Computed values

- GeSnSTe (P4/mmm), at 4 GPa: SCAN V/N 24.4 A^3/atom
- MnPtTe (R3m): SevenNet-0 (machine-learned potential) V/N 20.9 A^3/atom
- cubic Sr2FeCrSe6 (Fm-3m), under an applied pressure of 8 GPa: PBEsol V/N 20.6 A^3/atom
- rhombohedral Hg8SeTe7 (R3m): MACE-MPA-0 (machine-learned potential) V/N 36.3 A^3/atom
- orthorhombic Cu2GaAlSe4 (Aem2): PBEsol V/N 21.7 A^3/atom
- tetragonal Li2MnGeSe4 (I-42m): HSE06 V/N 24.0 A^3/atom
- LiNbO3-type zinc tin trioxide (R3c): r2SCAN V/N 11.3 A^3/atom
- orthorhombic Hg2Cd2STe3 (Pmmm): PBEsol V/N 25.3 A^3/atom
- tetragonal CdCu (P4/mmm): SevenNet-l3i5 (machine-learned potential) V/N 16.5 A^3/atom
- monoclinic La3In2Ge4 (C2/m): PET-OMAD-S (machine-learned potential) V/N 24.6 A^3/atom
- hexagonal Y3InN2 (P63/mmc), under an applied pressure of 12 GPa: TM V/N 17.1 A^3/atom
- orthorhombic Au3Sn (Pmmn): MACE-MPA-0 (machine-learned potential) V/N 19.7 A^3/atom
- tetragonal Hf5Zn2Al (I4/mmm): r2SCAN V/N 19.0 A^3/atom
- rhombohedral CoRh3Bi4S4 (R3): PBEsol V/N 18.6 A^3/atom
- MgZrTe2 (P63/mmc): PET-OMat-S (machine-learned potential) V/N 25.3 A^3/atom
- Lu2Cu2SrPbSe6 (Amm2): PBEsol V/N 22.7 A^3/atom
- Pd2NiSn4 (R-3m): HSE06 V/N 20.1 A^3/atom
- monoclinic TaMo6Cr (Cm): MACE-MPA-0 (machine-learned potential) V/N 15.6 A^3/atom
- germanium-III, under biaxial strain of +3% in the (100) plane: Tersoff (force field) V/N 22.7 A^3/atom; vs experiment: unstrained Ge (P43212): volume 20.45 Å³/atom (diffraction)
- orthorhombic Y4SbTe3 (Cmmm): SevenNet-l3i5 (machine-learned potential) V/N 29.7 A^3/atom
- monoclinic BaSiS3 (C2/m): PET-OMat-S (machine-learned potential) V/N 26.3 A^3/atom
- rhombohedral MgZr2Pt4Zn (R3m), R3m atomic arrangement with 25% mixed pairs: PBEsol V/N 16.8 A^3/atom
- monoclinic Nb2SeS (Cm), under biaxial strain of +1% in the (001) plane: r2SCAN V/N 17.0 A^3/atom
- rhombohedral Bi2SeTe2 (R3m): r2SCAN+rVV10 V/N 33.0 A^3/atom
- ZnMn2SnO6 (R3), no spin: PBEsol V/N 9.8 A^3/atom
- hexagonal ZrNi3Ge2 (P63/mmc): PBEsol V/N 13.6 A^3/atom
- hexagonal V3Al (P63/mmc): PBEsol V/N 13.7 A^3/atom
- tetragonal Nb7Cu (I4/mmm): PBEsol V/N 16.9 A^3/atom
- rhombohedral carbon oxysulfide (R3m), under biaxial strain of +1% in the (10-10) plane: HSE06+D3 V/N 23.2 A^3/atom
- tetragonal MgSc2Fe (P4/mmm): TM V/N 18.9 A^3/atom
- monoclinic Zn4Sn2Te3Se3 (C2/m): r2SCAN V/N 26.9 A^3/atom
- PdAu2AgIn2 (R3m): PET-OMat-S (machine-learned potential) V/N 22.1 A^3/atom